Calculated properties

| crystal | space group | case | theory | cell volume per atom [Å^3/atom] | experiment |
|---|---|---|---|---|---|
| HfZrTi2Ni4Ge4 | Pm | - | DFT (r2SCAN) | 15.7 | - |
| CuAgGeS2Te | Cm | biaxial ε_∥ = +3%, (010) plane | DFT (r2SCAN) | 23.8 | - |
| Sr2Ag | Pnnm | - | vdW-DF-C09 | 40.0 | - |
| Cd3Hg2Se5 | I-4m2 | uniaxial [100] strain of -1% | DFT (r2SCAN) | 29.0 | - |
| TaCoPtZn | I-4m2 | - | PET-OMat-S (machine-learned potential) | 14.3 | - |
| Al3B2P5 | Imm2 | - | HISS | 16.4 | - |
| Ag4Zn2Si2Se3S5 | P1 | - | DFT (r2SCAN) | 22.0 | - |
| Sr3AgPd2Zn3Ga3 | Cm | - | hybrid DFT (HSE06) | 23.7 | - |
| Be2CdZn2S5 | R3m | pressurized to 8 GPa | DFT (r2SCAN) | 17.0 | - |
| CaZnAsF | P4/nmm | - | PET-MAD-S 1.6 (machine-learned potential) | 17.4 | - |
| Rb2PtS2 | Immm | - | hybrid DFT (HSE06) | 26.6 | volume = 26.33 Å³/atom (diffraction) |
| KCs2BP2 | I4/mmm | - | PET-OMat-S (machine-learned potential) | 40.5 | - |
| bismuth niobate | Cmc2_1 | uniaxial [010] strain of +0.75% | HISS | 13.8 | unstrained BiNbO4 (P-1): volume = 13.55 Å³/atom (diffraction) |
| Ca2MnNi2 | C2/m | - | PET-OMat-S (machine-learned potential) | 19.4 | - |
| In2Al5As5Sb2 | R3m | - | PET-MAD-S 1.6 (machine-learned potential) | 26.2 | - |
| Mg2Hg4Te3Se3 | P1 | - | hybrid DFT (HSE06) | 31.5 | - |
| K2CaCdSb2 | P-4m2 | - | SCAN+rVV10 | 34.0 | - |
| AgSnBi | F-43m | - | DFT (LDA) | 25.8 | - |
| Sr3Ca3GeS8 | R-3m | - | SevenNet-0 (machine-learned potential) | 26.1 | - |
| BeZn3Te3S | Cm | - | DFT (PBEsol) | 23.9 | - |
| TaRh2Zn | Pmmm | - | DFT (r2SCAN) | 14.6 | - |
| Mg2Pb3S5 | R-3m | -2% uniaxial strain along [1-100] | MACE-MPA-0 (machine-learned potential) | 23.1 | - |
| In2AlAs2Bi | Cm | - | DFT (PBEsol) | 29.0 | - |
| GaAl3PAs3 | Cm | - | vdW-DF2 | 24.6 | - |
| SnGe | Pmna | uniaxial [010] strain of +1% | DFT (PBEsol) | 28.6 | - |
| InAuNiSn | P3m1 | - | WC | 19.3 | - |
| LaO2 | Immm | - | WC | 16.3 | - |
| PdAuIn2 | P4/mmm | pressurized to 10 GPa | hybrid DFT (HSE06) | 17.3 | - |
| RbSr3ZnPAs2 | Pmm2 | - | PBEsol+D3(BJ)+U | 31.4 | - |
| SrMg2Bi2 | I4/mmm | biaxial ε_∥ = +2%, (001) plane | PBEsol+D3 | 30.7 | - |
| Ti4S5Se3 | Pm | - | r2SCAN+rVV10 | 20.4 | - |
| Ba2HgGe | Fm-3m | - | DFT (PBEsol) | 32.6 | - |